{"formula": "Al3Ga2IrSc3", "sg": "P-62m, No. 189", "case": "(10-10) surface, 17.2 Å thick", "xc": "DFT-PBEsol", "density of states N(E) averaged over approximately EF ± 0.2 eV [states/eV per atom]": 0.579}
{"formula": "Ir3La2MgGe4", "sg": "P-4m2, No. 115", "case": "magnesium-site indium (In(Mg)), 1/4 substitution", "xc": "PET-OMat-S (machine-learned potential)", "substitution energy [eV]": 0.5}
{"formula": "CaLaN4", "sg": "C2", "xc": "rMS-RPBEl", "density of states N(E) averaged over approximately EF ± 0.4 eV [states/eV per atom]": 0.454}
{"formula": "Na4InBr5", "sg": "I4/m", "case": "(110) surface, 13.5 Å film", "xc": "r2SCAN+rVV10", "electron affinity χ [eV]": 1.4}
{"formula": "SrRuAgP", "sg": "P4/nmm", "case": "(100) surface, 6.0 Å film", "xc": "DFT-PBEsol", "work function Φ [eV]": 3.8}
{"formula": "Ni2Mo", "sg": "I4/mmm, No. 139", "case": "(001) surface, 16.1 Å thick", "xc": "vdW-DF3-opt1", "surface energy per unit area [J/m2]": 2.5}
{"formula": "Ba3SrFe2O9", "sg": "P-3m1", "case": "neutral Fe vacancy, 45-atom cell, from the pure elements", "xc": "DFT (r2SCAN)", "remark": "not the ground state; doubtful", "energy of formation [eV]": 9.2}
{"formula": "SiAs2", "case": "neutral vacancy on the silicon sublattice (V(Si)) (site 1 of 2) in a sheet, 48-atom simulation cell", "xc": "DFT (LDA)", "electron affinity χ [eV]": 4.6}
{"formula": "Tl2LaAcTeSe3", "sg": "Pm, No. 6", "xc": "DFT (r2SCAN)", "ΔHf [eV/atom]": -1.6}
{"formula": "SnHfO4", "sg": "I-4m2, No. 119", "case": "neutral vacancy on the hafnium sublattice (V(Hf)), 30-atom simulation cell", "xc": "DFT (r2SCAN)", "net spin magnetic moment per cell [μB]": 4, "max. atomic spin moment ms [μB]": 0.683}
{"formula": "InCuSrS3", "sg": "P21/m, No. 11", "xc": "DFT (r2SCAN)", "remark": "doubtful", "directionally averaged hole effective mass (harmonic mean) [m_e]": 1.240}
{"formula": "IrGeSe", "sg": "P-1, No. 2", "case": "selenium-site tellurium (Te(Se)), 1/12 substitution", "xc": "DFT (r2SCAN)", "length of lattice vector a [Å]": 6.172, "b lattice parameter [Å]": 6.184, "lattice parameter c [Å]": 6.282, "average nearest-neighbor distance at the 4-coordinate dopant site [Å]": 2.623, "relative change in volume per atom [%]": 1.053}
{"formula": "Ti2N2O", "sg": "P1, No. 1", "case": "neutral vacancy on the oxygen sublattice (V(O)) (site 1 of 3), 30-atom simulation cell", "xc": "hybrid DFT (HSE06)", "calculated widest band gap in the vicinity of the Fermi level [eV]": 1.406, "calculated electronic gap between occupied and empty levels [eV]": 0.525}
{"formula": "LiSiGeAs3", "sg": "Cc, No. 9", "xc": "PET-MAD-S 1.6 (machine-learned potential)", "bulk modulus K [GPa]": 49}
{"formula": "HgNa2K2As2", "sg": "R-3m, No. 166", "xc": "hybrid DFT (HSE06)", "length of lattice vector a [Å]": 5.370, "lattice parameter c [Å]": 28.57, "ρ_calc [g cm⁻³]": 3.315, "mean NN distance [Å]": 2.915, "shortest interatomic contact [Å]": 2.480}
{"formula": "ordered Ga0.75Al0.25P0.75As0.25", "sg": "Pmm2, No. 25", "case": "phosphorus-site tellurium (Te(P)) (site 3 of 6), 1/12 substitution", "xc": "MACE-MPA-0 (machine-learned potential)", "substitution energy [eV]": 0.4}
{"formula": "GaBaLiP2", "sg": "C2/m, No. 12", "xc": "DFT-PBEsol", "directionally averaged hole effective mass (harmonic mean) [m_e]": 0.317, "VRH shear modulus G [GPa]": 30.85, "Young's modulus (Voigt–Reuss–Hill average) [GPa]": 76.51, "Poisson's ratio νH in the Hill approximation": 0.240, "polycrystalline longitudinal elastic wave velocity vl [km s⁻¹]": 4.593}
{"formula": "Sr7Ba2", "case": "film with its surfaces parallel to the (10-11) planes, parent-cubic {811} orientation, with a thickness of about 10 Å", "xc": "optB88-vdW", "density of states N(E) averaged over approximately EF ± 0.2 eV [states/eV per atom]": 1.366}
{"formula": "ordered Hf0.75Zr0.25Se0.75Te1.25", "sg": "P3m1, No. 156", "case": "neutral vacancy on the selenium sublattice (V(Se)) (site 1 of 3), 48-atom simulation cell", "xc": "r2SCAN+D3(BJ)", "density of states N(E) averaged over approximately EF ± 0.4 eV [states/eV per atom]": 0.248}
{"formula": "InAu2SbBi2", "case": "(11-20) film, about 9 Å thick (on the ordered crystal's own axes), with Al for the outermost In", "xc": "DFT (r2SCAN)", "density of states N(E) averaged over approximately EF ± 0.2 eV [states/eV per atom]": 0.382}
{"formula": "LiN3", "sg": "R-3m, No. 166", "case": "(11-20) surface, 9.7 Å thick", "xc": "LAK", "electron affinity χ [eV]": 2.2}
{"formula": "Ni3Rh2", "sg": "Immm, No. 71", "xc": "HSE12s", "density of states N(E) averaged over approximately EF ± 0.2 eV [states/eV per atom]": 0.362, "spin polarization around the Fermi energy [%]": -41.48, "max. atomic spin moment ms [μB]": 1.283}
{"formula": "ScRuNiSi2", "sg": "I-4m2", "case": "neutral Ni vacancy, 25-atom cell, from the pure elements", "xc": "hybrid DFT (HSE06)", "remark": "doubtful: it includes the strain energy of another functional's geometry", "energy of formation [eV]": 2.7}
{"formula": "chalcopyrite GaAgSe2", "case": "gallium-site ruthenium (Ru(Ga)), 1/10 substitution", "xc": "hybrid DFT (HSE06)", "calculated widest band gap in the vicinity of the Fermi level [eV]": 0.650, "calculated electronic gap between occupied and empty levels [eV]": 0.650, "net spin magnetic moment per cell [μB]": 1, "max. atomic spin moment ms [μB]": 0.704, "lab value": "undoped GaAgSe2 (I-42d): band gap = 1.83 eV (direct)"}
{"formula": "Ti4CuGa5", "sg": "P4/m", "case": "(110) surface, 17.5 Å film", "xc": "MS0", "remark": "doubtful: it includes the strain energy of another functional's geometry", "surface energy per unit area [J/m2]": 2.2}
{"formula": "PbSnSTe", "sg": "P-1", "case": "neutral Te vacancy (next to 2 Pb and 4 Sn), 32-atom cell, from the pure elements", "xc": "DFT (LDA)", "remark": "doubtful: it includes the strain energy of another functional's geometry", "energy of formation [eV]": 2.1}
{"formula": "MnNi2Zn", "sg": "Fm-3m", "xc": "DFT (r2SCAN)", "calculated Eg [eV]": 0.0}
{"formula": "HgTi2Br4", "sg": "C2/m, No. 12", "case": "(010) surface, 6.9 Å thick", "xc": "DFT-PBEsol", "ionization energy [eV]": 4.2}
{"formula": "gray As", "case": "freestanding sheet, 2L", "xc": "GW (G0W0 from HSE06)", "calculated Eg [eV]": 2.1, "lab value": "bulk As (grey amorphous): band gap = 1.2 eV (300 K)"}
{"formula": "GdPt2Si2", "sg": "P4/nmm", "xc": "DFT-PBEsol", "length of lattice vector a [Å]": 4.171, "lattice parameter c [Å]": 9.792, "lab value": "a = 4.183, c = 9.813 Å (diffraction)"}
{"formula": "ordered Bi2S1.5Se1.5", "sg": "Pmc21, No. 26", "xc": "DFT (r2SCAN)", "calculated direct gap Eg,dir [eV]": 1.453}
{"formula": "Zn4CsAs3", "sg": "P4/mmm, No. 123", "xc": "hybrid DFT (HSE06)", "calculated widest band gap in the vicinity of the Fermi level [eV]": 0.609, "calculated electronic gap between occupied and empty levels [eV]": 0.609}